Li2WO4 in Pnma by a learned potential, harmonic, on a structure that the potential relaxed and DFT didn't → lowest Γ-point optical phonon frequency from a machine-learned potential (negative if imaginary) -94 cm^-1, ML-potential frequency of the top Gamma-point phonon excluding the LO shift 927 cm^-1, MLIP-predicted frequency of the softest cell-doubling mode (negative for an unstable mode) -91 cm^-1, largest imaginary phonon frequency from a machine-learning potential (given as negative, 0 if none) -94 cm^-1, highest phonon wavenumber calculated with a machine-learning force field 927 cm^-1
BiZrSbS5 in Cm, #8 by r2SCAN+rVV10 → net magnetization 0.00 μB/atom
BaHg2Bi in Fm-3m by r2SCAN+rVV10, from the optical spectrum → plasma frequency ω_p of the free electrons 4.84 eV
TiGeO4 in I-4m2 by r2SCAN → formation energy from the elements -2.48 eV per atom
InTiTaO6 in Pc, #7, temperature: 300, bands: hse06, carriers: holes, doping: 19 by r2SCAN's bands fitted to HSE06's (with spin-orbit coupling) → HSE06 band gap of the underlying bands, including spin–orbit coupling 4.15 eV
La3Ac3B2N7 in Cm, #8 by r2SCAN+rVV10 → root mean square Fermi velocity 4.93 10⁵ m/s, minimum directional plasma frequency 1.08 eV, bulk resistivity times mean free path, ρ_0λ 82.9 10⁻¹⁶ Ω m², ρλ figure of merit along the optimum axis 44.6 10⁻¹⁶ Ω m², ρ_0λ along the worst transport axis 198.7 10⁻¹⁶ Ω m², maximum plasma frequency 2.37 eV
Tm2PdSi3 in P6/mmm, #191 by r2SCAN (remark: 4f levels left out) → calculated band gap E_g 0.00 eV
LuHfAu4 in P4/mmm by r2SCAN → net magnetization 0.00 μB/atom
HfSiO4 in I41/amd, #141 by r2SCAN (remark: without LO-TO splitting) → maximum zone-center phonon frequency (no LO-TO splitting) 1026 cm^-1 [measured: highest zone-centre phonon = 1018 cm⁻¹ (Raman spectroscopy)]
cubic Ba2YTaO6 by r2SCAN → net magnetization 0.00 μB/atom
NaSr2IO6 in P21/c, #14, temperature: 300 by r2SCAN → four-phonon scattering fraction for heat-carrying modes at room temperature from the Boltzmann transport equation with r2SCAN 12 %, Λ at κ_cum/κ_L = 0.5 (r2SCAN phonon BTE, 300 K) 21.4 nm
TaZn2 in Fd-3m, #227 by r2SCAN → atomic volume 14.6 A^3/atom